First-principles data

With r²SCAN, we obtain for In₂S₃ (indium sulphide) (C2/c) an average volume per atom of 23 Å^3/atom. In the lab, In2S3 (R-3c) shows a volume of 21.83 Å³/atom (diffraction). With PET-MAD-S 1.6 (machine-learned potential), we obtain for Ag₂MgSc₃ (P4/mmm) an average volume per atom of 21 Å^3/atom.